Simulation summary

* BaCaLaN$_2$ (P2/m, no. 10): rev-vdW-DF2 density of states within about 0.4 eV of the Fermi energy 0.309 states/eV per atom, Ca$_2$LaN$_2$–Ba$_2$LaN$_2$ mixing energy (R$\bar{3}$m endmembers as reference) 10.46 meV/atom
* Cs$_2$NaLiTeSe (I2$_1$2$_1$2$_1$, no. 24): BEEF-vdW CBM effective mass 0.26 mₑ
* ordered Si$_{3.5}$Ge$_{1.5}$C$_2$ (P1, no. 1): HSE06 density of states within about 0.4 eV of the Fermi energy 0.065 states/eV per atom
* Zr2Ag3PdSn2 (Pn-3m): SCAN (remark: doubtful: it includes the strain energy of another functional's geometry) ZrPd$_2$Sn–ZrAg$_2$Sn mixing energy (Fm$\bar{3}$m endmembers as reference) -10.04 meV/atom
* Ti$_4$Ga$_2$CN (P$\bar{3}$m1, no. 164), Pb at the Ti position (next to 3 C), substituted fraction x = 1/16: rMS-RPBEl (remark: doubtful: it includes the strain energy of another functional's geometry) substitution energy 5.3 eV
* Ca$_5$Mg (P$\bar{6}$2m, no. 189): TPSS density of states within about 0.4 eV of the Fermi energy 1.156 states/eV per atom
* CaGa$_4$O$_7$ (C2/c, no. 15), H at the O position (site 3 of 4), substituted fraction x = 1/14: r²SCAN unit-cell edge length a 12.94 Å, b-axis lattice constant 9.147 Å, c-axis lattice parameter 5.695 Å, doped-site bond distance d$_{avg}$, averaged over the 2 nearest neighbours 1.808 Å, relative variation of the volume per atom 0.263 %
* Pb2O3 (P21/c): MACE-MPA-0 (machine-learned potential) mean atomic volume 16 Å³ per atom; vs measured: volume = 15.28 Å³/atom (diffraction)
* VMo2B2 (P4/mbm), (101) surface, 8.2 Å film: r²SCAN+SOC (remark: doubtful: it includes the strain energy of another functional's geometry) surface energy per unit area 3.6 J m-2
* Mg$_2$NiSi (P6$_3$/mmc, no. 194): HSE12s theoretical E$_g$ 0.0 eV
* Mg$_2$Zn$_3$Se$_2$Te$_3$ (R3m, no. 160): r²SCAN mean atomic volume 28 Å³ per atom
* Na16Ba6N (Im-3m), neutral Ba-on-Na antisite (8-fold site), 46-atom cell, from the pure elements: r²SCAN-L (remark: doubtful: it includes the strain energy of another functional's geometry) formation energy 0.2 eV
* (100)-oriented Ta$_3$Al$_2$ surface (P4/mbm, no. 127), 10.4 Å thick film: HISS+SOC (remark: doubtful: it includes the strain energy of another functional's geometry) surface energy per unit area 3.2 J m-2
* Ba6SiGeO2 (I-42m): HSE06 ΔE$_f$ -1.3 eV per atom
* (001)-oriented AuInTe$_2$ surface (I$\bar{4}$2m, no. 121), 20.7 Å thick film: optPBE-vdW (remark: doubtful: the cell may not be fully relaxed) EA 4.5 eV
* Sc$_3$PdAg$_3$O$_8$ (C2/m, no. 12), neutral Sc vacancy (site 2 of 2), 30-atom simulation cell, with respect to the elemental phases: GGA-PBEsol (remark: doubtful: the cell isn't fully relaxed) formation energy 11.9 eV
* ordered ZrTe$_{0.5}$Se$_{0.5}$ (Amm2, no. 38): r²SCAN shear sound speed (polycrystalline) 2.954 km s⁻¹, Debye temperature from elastic constants 347.7 K
* TiRu3RhAl3 (P4mm), Mo substituting for Ti, 1 in 4: GGA-PBEsol density of states within about 0.4 eV of the Fermi energy 0.580 states/eV per atom
* NiSeS (P2$_1$3, no. 198), Pd at the Ni position, substituted fraction x = 1/8: r²SCAN+rVV10 substitution energy 0.2 eV
* ScPtPdIn (F$\bar{4}$3m, no. 216): GGA-PBEsol density of states within about 0.2 eV of the Fermi energy 0.469 states/eV per atom, average Fermi velocity 6.655 10⁵ m/s, G$_{Hill}$ 37.88 GPa, Young's modulus (Voigt–Reuss–Hill average) 104.8 GPa, C$_{11}$ 167.6 GPa, C$_{12}$ 141.1 GPa
* TiNbMo4Ru2 (R-3m): GGA-PBEsol (remark: without LO-TO splitting) highest optical phonon frequency at Γ 264 1/cm
* TiCuAl$_5$ (R3m, no. 160): r²SCAN density of states within about 0.4 eV of the Fermi energy 0.553 states/eV per atom
* TiPt$_4$Se$_{10}$ (P$\bar{3}$m1, no. 164), neutral interstitial Pt, simulation box of 45 atoms: r²SCAN+D3(BJ) density of states within about 0.4 eV of the Fermi energy 0.218 states/eV per atom
* (001)-oriented RhPt$_2$Pd$_8$ surface (C2/m, no. 12), 11.8 Å thick film: BEEF-vdW vacuum work function 5.2 eV
* Y$_3$Ni$_8$Ag (Cm, no. 8), neutral Ni vacancy (site 3 of 4), 36-atom simulation cell, with respect to the elemental phases: HSE06 (remark: doubtful: it includes the strain energy of another functional's geometry) formation energy 1.6 eV
* CoNi$_3$ (P4/mmm, no. 123): PET-OMat-S (machine-learned potential) bulk modulus 197 GPa
* Na2Tl3Br5, (100) film, about 13 Å thick (on the ordered crystal's own axes), with Ag for the outermost Tl: r²SCAN ionisation energy 6.9 eV
* (11$\bar{2}$0)-oriented Mg$_3$Ga surface (P$\bar{6}$m2, no. 187), 6.4 Å thick film: GGA-PBEsol surface energy per unit area 0.8 J m-2
* Co3CuAl4 (P4/mmm): r²SCAN mean atomic volume 12 Å³ per atom
* BiTe$_2$Cl$_4$ (P$\bar{1}$, no. 2): HSE06+D3 mean atomic volume 34 Å³ per atom
* HfPtSe$_2$Te$_2$ (Cm, no. 8), 2D sheet, 2 layers thick: rVV10 cleavage energy 0.5 J m-2
* calcium titanate (Imma, no. 74), neutral O vacancy (4-fold site), simulation box of 40 atoms: DD-r²SCANH (remark: doubtful: the moment doesn't fit the electron count, so bands are partly filled on this k-mesh) theoretical width of the largest electronic gap close to E$_F$ 2.467 eV, theoretical highest occupied to lowest unoccupied eigenvalue gap 0.000 eV, net spin magnetic moment per cell 1.5 μB, largest on-site spin moment 0.210 μB; vs measured: undoped CaTiO3 (Pnma): band gap = 3.51 eV (powder, 295 K, UV-vis)